| formula | space group | case | method | remark | result | experimental value |
|---|---|---|---|---|---|---|
| 2H-SiC | P63mc | +4.5% shear strain between [11-20] and [1-100] | GFN1-xTB (tight binding) | - | strain energy 9.815 meV/atom; shearing stress (τ) 6.173 GPa | - |
| Ba2SrCaTe4 | P2/m | - | r²SCAN | - | ΔHf -2.03 eV/atom | - |
| tetragonal Br₅ITl₂Zr | I4mm, tetragonal | - | r²SCAN | without LO-TO splitting | highest phonon wavenumber at q = 0 (without LO–TO splitting) 228 cm⁻¹ | - |
| tetragonal NbPt₂Ru₄Ta | I4/mmm, tetragonal | - | GGA-PBEsol | - | elastic stiffness c33 441.6 GPa; elastic stiffness c44 231.6 GPa; Poisson's ratio (Voigt–Reuss–Hill average) 0.258; polycrystalline longitudinal sound velocity 5.946 km s⁻¹; polycrystalline transverse sound velocity 3.394 km s⁻¹; ΘD (elastic) 460.1 K | - |
| cubic K₂O₆RuZr | Fm3̄m, cubic | - | MACE-MPA-0 (machine-learned potential) | - | VRH shear modulus G 74.74 GPa; VRH Young's modulus 190.7 GPa; elastic stiffness c11 290.8 GPa; elastic stiffness c12 67.17 GPa; elastic stiffness c44 56.78 GPa; Poisson's ratio (Voigt–Reuss–Hill average) 0.276 | - |
| monoclinic Br₅InK₂ | C2, monoclinic | - | r²SCAN | - | average volume per atom 40.3 Å3/atom | - |
| monoclinic Mg₄Ra₂S₃Se₃ | C2, monoclinic | - | GGA-PBEsol | - | ΔHf -1.56 eV/atom | - |
| tetragonal FK₂O₃Sb | I4mm, tetragonal | - | PBEsol+D3 | - | average volume per atom 15.2 Å3/atom | - |
| rhombohedral GaHf₂Si₃ | R3̄m, rhombohedral | - | r²SCAN | - | density 9.138 g/cm^3; mean nearest-neighbour distance 2.680 Å; cell parameter a 5.099 Å; lattice constant c 12.37 Å; mean Si-site bond distance (CN = 6) 2.544 Å | - |
| hexagonal Al₄C₄Si | P6₃mc, hexagonal | under biaxial strain of +1.5% in the (0001) plane | HSE | - | average volume per atom 11.4 Å3/atom | unstrained Al4C4Si (P63mc): volume = 11.20 Å³/atom (298 K, diffraction) |
| tetragonal HfInMg₂Rh₄ | P4/mmm, tetragonal | - | r²SCAN | doubtful: the average over energy may be far from the value at the Fermi level itself, and can even change the other way | mean density of states in a window of roughly ±0.2 eV centred on EF 0.200 states/eV per atom | - |
| trigonal O₉Sr₃Ti₂Zr | P3̄m1, trigonal | under biaxial strain of +2.4% in the (0001) plane | r²SCAN | without LO-TO splitting | highest phonon wavenumber at q = 0 (without LO–TO splitting) 811 cm⁻¹ | - |